| compound | symmetry | system | functional | remark | result | experimental value |
|---|---|---|---|---|---|---|
| WAl2 | #141 | external pressure of 4 GPa | WC | - | electronic density of states near the Fermi level (within about 0.4 eV) 0.706 states/eV per atom | - |
| Co | Fm-3m | - | PBE | - | mean atomic volume 10.9 Å^3/atom | volume 11.13 Å³/atom (diffraction) |
| Bi5SbSe4Te5 | Cm | +2.4% biaxial strain in the (001) plane | LDA | doubtful: the gap is so narrow that the bands may be crossed or inverted | calculated smallest direct gap 0.103 eV | - |
| Li2BiSbS4 | #51 | external pressure of 0.5 GPa | HSE06 | - | calculated Eg 0.00 eV | - |
| rutile tin dioxide | #136 | [001] axis strained uniaxially by +1.6% | PBE+D3(BJ) | - | mean atomic volume 12.4 Å^3/atom | unstrained SnO2 (P42/mnm): volume 11.97 Å³/atom (diffraction) |
| wurtzite copper(I) iodide | - | [0001] axis strained uniaxially by +2% | PBEsol0 | - | calculated Eg 2.43 eV | unstrained CuI (F-43m): band gap 3.0 eV (approximate) |
| Ga2SeS | P-6m2 | -0.5% biaxial strain in the (0001) plane | PET-OMat-S+D3(BJ) (machine-learned potential) | - | mean atomic volume 22.8 Å^3/atom | - |
| Pb2SnSe3 | P-3m1 | - | SevenNet-0 (machine-learned potential) | - | bulk modulus K 42 GPa | - |
| wurtzite CdS | P63mc | +2% biaxial strain in the (10-10) plane, other dimensions held | PBEsol | - | calculated smallest direct gap 0.947 eV | unstrained CdS (wurtzite, P63mc): band gap 2.42 eV (at Γ) |
| Mg2Cd3Zn3O8 | #156 | [0001] axis strained uniaxially by +2.4% | PBE0@PBE | - | calculated smallest direct gap 2.354 eV | - |
| GeBrI | #156 | - | rev-vdW-DF2 | - | polycrystalline shear modulus in the Voigt-Reuss-Hill approximation 10.29 GPa; Hill Young's modulus EH 25.99 GPa; C11 44.28 GPa; C12 12.12 GPa; C13 9.63 GPa | - |
| rock-salt TiN | Fm-3m | - | r2SCAN | - | bulk modulus K 300 GPa | bulk modulus 292 GPa |
| strontium magnesium niobate | #164 | [11-20] axis strained uniaxially by -0.5% | PBE | - | effective mass of electrons 0.70 m_0 | - |
| SrHfO3 | R3m | - | PBEsol | - | mean high-frequency relative permittivity 4.424; zero-frequency electronic refractive index (directional average) 2.103; optical birefringence (extraordinary minus ordinary) -0.002 | - |
| Sc2InN3 | #71 | - | PBEsol | - | bulk modulus K 200 GPa | - |
| AgCuAl2 | P4mm | - | PBEsol | - | mean atomic volume 14.9 Å^3/atom | - |
| B2 ruthenium aluminide | #221 | ε_biax = +1% in the (111) plane, all other strains zero | PBEsol | - | minimum optical phonon frequency ω_min at the Γ point (imaginary modes negative) 305.5 cm⁻¹ | - |
| strontium magnesium tungstate | #87 | ε_biax = -3% in the (001) plane, all other strains zero | revPBE+SOC | doubtful | effective mass of electrons 1.34 m_0 | - |
| δ-AuSn | - | - | PBEsol | - | bulk modulus K 91 GPa | - |
| Tl4TiCrO6 | #15 | - | r2SCAN | - | largest local magnetic moment (spin contribution) 2.900 μ_B | - |
| MoAg | Cmmm | - | PET-OMAD-S (machine-learned potential) | - | polycrystalline shear modulus in the Voigt-Reuss-Hill approximation 58.97 GPa; Hill Young's modulus EH 160.7 GPa | - |
| PbMgSSe | P4/mmm | - | r2SCAN | - | E_f -0.94 eV atom⁻¹ | - |
| ZrNbN2 | P4/mmm | -4.5% biaxial strain in the (001) plane, other dimensions held | revPBE | - | calculated Eg 0.00 eV | - |
| Cu2ZnSnO4 | #164 | under biaxial strain of -1% in the (0001) plane | rigid-ion Morse (force field) | - | energy relative to the unstrained structure 1.907 meV atom⁻¹; half-trace of the in-plane stress tensor (compression negative) -2.364 GPa | - |
| AlGaHfMoO8 | #8 | under biaxial strain of -1.2% in the (010) plane | HSE06@PBE | - | calculated Eg 3.53 eV | - |
| gallium selenide | - | sheet, lattice fixed to that of GaTe | HSE06 | - | calculated Eg 1.07 eV | - |
| Mg3ZnO4 | #25 | under biaxial strain of -1.5% in the (010) plane | PBEsol | - | d_max from O to its first coordination shell 2.140 Å; (010) out-of-plane strain 1.158 % | - |
| TaNbP2 | #7 | under biaxial strain of +3% in the (001) plane | SevenNet-l3i5 (machine-learned potential) | - | mean atomic volume 16.5 Å^3/atom | - |
| HfSi4C5 | #82 | - | GFN1-xTB (tight binding) | - | calculated Eg 1.74 eV | - |
| In2AlSb3 | #156 | [11-20] axis strained uniaxially by +1% | GW (G0W0@PBE) | doubtful: the step to a band edge, which was taken from another method's bands, may not hold here | calculated smallest direct gap 0.949 eV | - |
| Ir4CdAlB4 | #12 | - | PET-MAD-S 1.6 (machine-learned potential) | without LO-TO splitting | highest Γ-point phonon frequency 685 cm⁻¹ | - |
| ferroelectric lithium niobate | - | [11-20] axis strained uniaxially by +1.6% | PBE | - | minimum optical phonon frequency ω_min at the Γ point (imaginary modes negative) 139.5 cm⁻¹ | - |